Simulation summary

When scheelite-type sodium periodate in I41/a is calculated with RPBE (remark: of the electrons alone, at long wavelengths), the refractive index is 1.66 and the birefringence is 0.0412. In experiments on it, the refractive index is 1.705 (powder, at 589 nm, in the basal plane, grain immersion in white light).